DFT results

Mn (space group Fm-3m) was studied in PET-OMat-S (machine-learned potential), where its mean atomic volume equals 11.2 Å³ per atom. Experimentally, Mn (I-43m) has a volume of 12.20 Å³/atom (diffraction).
Within PBEsol, NiPt (space group Imm2) is found to have a ΔE<sub>f</sub> of -0.06 eV atom⁻¹. Experiment gives NiPt (P4/mmm) a formation enthalpy of -19 kJ/mol (298 K, calorimetry).
A sheet of TaSnS4 (-1.5% uniaxial strain in its plane, at right angles to a shortest lattice vector) was studied in LDA, where its electronic DOS in a window of about ±0.2 eV centered on the Fermi energy equals 0.423 states/eV per atom, its total energy per atom referenced to zero strain equals 1.768 meV per atom and its in-plane uniaxial stress (+ tensile, − compressive) equals -1.140 N/m.
Within PET-OMAD-S+D3(BJ) (machine-learned potential), YScAl<sub>2</sub>N<sub>4</sub> (space group R-3m) is found to have an elastic stiffness constant C<sub>44</sub> of 131.9 GPa, a polycrystalline Poisson's ratio ν (Hill average) of 0.231, a longitudinal wave speed c<sub>L</sub> in a polycrystal of 9.054 km/s, a transverse sound velocity v<sub>t</sub> of the polycrystalline aggregate of 5.355 km/s and an elastic Debye temperature θ<sub>D</sub> of 813.7 K.
Within PET-OMat-S (machine-learned potential), InAlN<sub>2</sub> (space group P3m1) (uniaxial ε_[0001] = +2%, ε<sub>⊥</sub> = 0) (remark: without LO-TO splitting) is found to have a highest Γ-point phonon frequency of 666 cm-1.
Hf2TiVO8 (space group Cm) (+1% biaxial strain in the (100) plane) was studied in r²SCAN, where its a equals 12.45 Å, its cell parameter along the b axis equals 3.905 Å, its lattice parameter c equals 6.790 Å, its density ρ equals 6.125 g/cm3, its average nearest-neighbor distance equals 1.893 Å and its shortest V–neighbor distance in the first coordination shell equals 1.748 Å.
AlB<sub>5</sub>N<sub>6</sub> (space group Cm) (biaxially strained by +2.4% in the (001) plane, cell otherwise fixed) was studied in LDA, where its average nearest-neighbor distance equals 1.583 Å, its shortest B–neighbor distance in the first coordination shell equals 1.510 Å and its maximum distance from B to its first-shell neighbors equals 1.679 Å.
Within SevenNet-0 (machine-learned potential), CdZnAl4O8 (space group Cm) is found to have a lowest ω<sub>opt</sub>(Γ) (< 0 if imaginary) of 67.00 cm-1.
Within PBEsol, NaYPb<sub>2</sub>O<sub>6</sub> (space group P4/mmm) (under an applied pressure of 4 GPa) (remark: doubtful) is found to have an electronic DOS in a window of about ±0.2 eV centered on the Fermi energy of 0.047 states/eV per atom.
Within rSCAN, La<sub>2</sub>VMoN<sub>4</sub> (space group P-6m2) ((0001)-plane biaxial strain: +3%) is found to have an electronic DOS in a window of about ±0.2 eV centered on the Fermi energy of 0.416 states/eV per atom, a total energy per atom referenced to zero strain of 14.39 meV per atom and an avg. in-plane stress (+ = tension) of 5.711 GPa.
Within LDA, GaAlSb<sub>2</sub> (space group P-4m2) is found to have a lowest ω<sub>opt</sub>(Γ) (< 0 if imaginary) of 57.69 cm-1.
Within PBE, BaSrNb<sub>2</sub>O<sub>6</sub> (space group P4/mmm) ((100)-plane biaxial strain: +2%) (remark: doubtful) is found to have a total energy per atom referenced to zero strain of 12.09 meV per atom.
Within PBE, HfSi<sub>5</sub>N<sub>8</sub> (space group I-4) is found to have a conduction-band effective mass of 0.82 m₀.
Within MACE-MPA-0+D3(BJ) (machine-learned potential), BaSrHfTiO6 (space group F-43m) is found to have a mean atomic volume of 13.3 Å³ per atom.
Within r²SCAN, MgCdZn<sub>2</sub>O<sub>4</sub> (space group Amm2) (under uniaxial strain of -1.6% in the [010] direction) is found to have a directionally averaged hole effective mass (harmonic mean) of 0.685 m₀.
In<sub>4</sub>GaSb<sub>5</sub> (space group R3m) (under uniaxial strain of +1% in the [11-20] direction) was studied in PBE (remark: doubtful: the k-mesh, or the interpolation on it, may be too coarse), where its electronic DOS in a window of about ±0.2 eV centered on the Fermi energy equals 0.031 states/eV per atom.
Within HSE06@PBE, Zn<sub>6</sub>STe<sub>5</sub> (space group P-4m2) is found to have a theoretical VBM–CBM gap of 1.97 eV.
Within PET-OMAD-S (machine-learned potential), BiIn<sub>3</sub>O<sub>6</sub> (space group R3) (under uniaxial strain of +1% in the [11-20] direction) is found to have a mean atomic volume of 13.6 Å³ per atom.
inverse spinel MgGa<sub>2</sub>O<sub>4</sub> (space group Imma) (under uniaxial strain of +1.5% in the [001] direction) was studied in PBEsol, where its mean atomic volume equals 10.2 Å³ per atom.
Hf<sub>2</sub>ZrTiO<sub>8</sub> (space group Pmm2) ((001)-plane biaxial strain: -1%) was studied in PBE, where its conduction-band effective mass equals 1.41 m₀.
Cs2Mn3SnF12 (space group R-3m) was studied in PBE+U, where its max. atomic spin moment m<sub>s</sub> equals 4.670 μ_B.
Within PBE, tetragonal Pt<sub>2</sub>Si (under an applied pressure of 2.5 GPa) is found to have a mean atomic volume of 15.6 Å³ per atom. Experimentally, Pt2Si (I4/mmm) at ambient pressure has a volume of 15.49 Å³/atom (diffraction).
Within PET-OMat-S (machine-learned potential), CsCl-type CoSi ((111)-plane biaxial strain: +1.2%) (remark: without LO-TO splitting) is found to have a highest Γ-point phonon frequency of 288 cm-1. Experiment gives unstrained CoSi (B20 cubic, P213) a highest zone-centre phonon of 423.4 cm⁻¹ (single crystal, 40 K, inelastic neutron scattering).
Sc4YN5 (space group C2/m) was studied in PBEsol, where its average distance from the Y site to its 6 nearest neighbors equals 2.341 Å.